L12 Fe3Ge / PBEsol / density of states within about 0.2 eV of the Fermi level 0.751 states/eV per atom / mean Fermi velocity 2.437 10⁵ m/s / spin polarisation near the Fermi level -62.51 % / largest spin moment on one atom 2.099 μB [expt.: ordered moment = 2.2 μB (for Fe, magnetization and Mossbauer spectroscopy)]
CdCl2 (space group R-3m) / rev-vdW-DF2 / shear modulus (Hill average) 10.48 GPa / Young's modulus (Hill average) 27.09 GPa / elastic constant C11 53.23 GPa / elastic constant C12 20.60 GPa / elastic constant C13 11.54 GPa
monoclinic HfScTi2Si4 (space group Pm) / PBEsol / density of states within about 0.2 eV of the Fermi level 0.468 states/eV per atom
monoclinic In3AlP2As2 (space group Cm), +4.5% equibiaxial strain in (100) / LDA / volume 26 Å³ per atom
La2TiNiO6 (space group Fm-3m) / LDA / net moment 0.2 μB per atom
Cr2CoGa (space group Fm-3m), at 3 GPa / PBE / volume 13 Å³ per atom
hexagonal SnCdTe2 (space group P-6m2) / rev-vdW-DF2 / volume 39 Å³ per atom
monoclinic TiTaAl2 (space group C2/m), under uniaxial strain of -0.75% in the [010] direction / r²SCAN / volume 16 Å³ per atom